First-principles data

## Sn5C3Si2 in Cm
GGA-PBEsol results
volume: 19.9 Å³/atom

## ScGaCu2O4 in P-3m1, 1 + 1 superlattice
r²SCAN results
density: 5.331 g/cm³
mean distance to the nearest neighbour: 1.894 Å
lattice constant a: 3.099 Å
lattice constant c: 11.45 Å
mean distance from Sc to its 6 nearest neighbours: 2.087 Å
mean distance from Ga to its 6 nearest neighbours: 2.034 Å

## Rb4TeHI in I4mm
PET-MAD-S 1.6+D3(BJ) (machine-learned potential) results
formation energy: -1.15 eV/atom

## Ca2GdO3 in P-3m1
r²SCAN results
remark: not the ground state
lowest optical phonon at the zone centre (negative if imaginary): 124.7 cm⁻¹

## BaYS2F in P4/mmm
HSE results
theoretical smallest direct gap: 3.247 eV
hole mass (harmonic mean over directions): 0.555 m_e

## TiS in P63/mmc
HSE results
volume: 14.4 Å³/atom
measured: volume = 15.18 Å³/atom (diffraction)

## inverse Heusler Mn2RuSn in F-43m
GGA-PBEsol results
remark: doubtful: the cells may be in different spin or electronic states, so their differences needn't come from the stated change
formation energy: 0.15 eV/atom

## RbH2PO3S in Cm
HSE results
mean distance from the Rb site to its 5 nearest neighbours: 3.134 Å

## Hf3Ru2Co in P4/mmm
r²SCAN results
formation energy: -0.65 eV/atom

## Mg2Sc6CO in Fm-3m
SevenNet-0 (machine-learned potential) results
longitudinal speed of sound in a polycrystal: 6.847 km/s
transverse speed of sound in a polycrystal: 3.137 km/s
elastic Debye temperature: 398.7 K

## Ba4NaCuO6 in C2/m
rev-vdW-DF2 results
remark: doubtful: it includes the strain energy of another functional's geometry
formation energy: -2.27 eV/atom

## V3IrRh2 in C2/m
OFR2 results
volume: 13.4 Å³/atom

## TaV2S5Se in P3m1
BEEF-vdW results
remark: doubtful: it relaxed to a cell whose proportions differ from the given one's by over 8%
density of states within about 0.2 eV of the Fermi level: 0.457 states/eV per atom
spin polarisation near the Fermi level: -26.67 %
largest spin moment on one atom: 0.963 μB

## gamma-indium(II) selenide in R3m, ε_[1-100] = -3%, uniaxial
HSE06+D3 results
remark: without LO-TO splitting
highest zone-center phonon: 235 cm-1
measured: unstrained InSe (gamma (layered), R3m): highest zone-centre phonon = 227 cm⁻¹ (Raman)

## Cs2SrCaH6 in Fm-3m
HSE06+BSE results
refractive index at 589 nm with excitons: 2.111

## 2H-stannic sulfide
PET-OMat-S+D3(BJ) (machine-learned potential) results
mean lattice thermal conductivity at 300 K: 9.523 W/(m K)
lattice thermal conductivity across the c axis at 300 K: 13.66 W/(m K)
lattice thermal conductivity along the c axis at 300 K: 1.247 W/(m K)
mean lattice thermal conductivity at 300 K with a single isotope of each element: 9.734 W/(m K)
measured: SnS2 (P-3m1): thermal conductivity = 3.45 W/(m K) (nanostructure, 16 nm, in the basal plane, 295 K, microfabricated thermoelectric measurement platform)